Simulation summary

| formula | space group | system | functional | remark | result | lab value |
|---|---|---|---|---|---|---|
| (100) wurtzite-derived MgGeN2 surface | - | 5.5 Å thick film | DFT-LDA | - | electron affinity (EA) 3.66 eV | - |
| Ga8PAs6Sb | Pmm2, No. 25 | - | HSE06@PBE | - | computed largest gap near EF 1.078 eV; computed energy gap between occupied and unoccupied states 1.078 eV | - |
| Al2PSb | R3m | neutral P-on-Al antisite (next to 3 P and 1 Sb), 28-atom cell | DFT (PBEsol) | - | computed largest gap near EF 0.364 eV; computed energy gap between occupied and unoccupied states 0.364 eV | - |
| SrCd2Sb2 | P-3m1 | (11-20) surface, 9.4 Å film | DFT (PBEsol) | - | valence band maximum below the vacuum level 3.97 eV | - |
| ZnGeN2 | P3m1 | - | DFT (PBEsol) | - | a 3.169 Å; cell parameter along the c axis 5.286 Å | - |
| Mg2CdZn3O6 | Pmmm | - | MACE-MPA-0 (machine-learned potential) | - | bulk modulus B0 155 GPa | - |
| cubic SrTiO3 | Pm-3m, No. 221 | neutral O vacancy (V_O), 40-atom host supercell, chemical potentials taken from the elemental phases | r²SCAN+rVV10 | doubtful | defect formation energy 6.11 eV | - |
| AgInS2 | Pna21 | (010) surface, 8.2 Å film | DFT-LDA | - | computed lowest direct bandgap 1.208 eV | bulk AgInS2 (Pna21): band gap 1.98 eV (300 K, polarized electroreflectance) |
| Ge3N2O3 | Cmcm, No. 63 | - | MACE-MPA-0+D3(BJ) (machine-learned potential) | - | bulk modulus B0 153 GPa | - |
| Mg4SeTe3 | P-4m2 | - | r2SCAN meta-GGA | - | a 4.486 Å; cell parameter along the c axis 12.59 Å | - |
| Pb2STe | P3m1, No. 156 | - | HSE06@PBE | - | computed lowest direct bandgap 0.414 eV | - |
| Sb2Te3 | R-3m | sheet, 2 layers | HSE06 hybrid DFT | - | computed bandgap 0.60 eV | bulk Sb2Te3 (R-3m): band gap 0.28 eV |
| tetragonal LaOCl | P4/nmm | (101) surface, 14.2 Å film | HSE06+D3(BJ)-ATM | - | computed bandgap 5.53 eV | - |
| TiW3C2N2 | P3m1, No. 156 | - | DFT (PBE) | - | electronic DOS in a window of about ±0.4 eV centered on the Fermi energy 0.313 states/eV per atom | - |
| AlIn2F9 | P-3m1, No. 164 | - | HSE06@PBE | - | computed bandgap 6.89 eV | - |
| SrNiO2 | Cmcm, No. 63 | Fe substituting for Ni (Fe_Ni), 12.5% Fe substitution | DFT (PBEsol) | - | electronic DOS in a window of about ±0.4 eV centered on the Fermi energy 0.380 states/eV per atom; electron spin polarization in an energy window around EF -18.80 %; total magnetic moment per cell 5.43 μ_B; largest atomic spin magnetic moment 2.343 μ_B | - |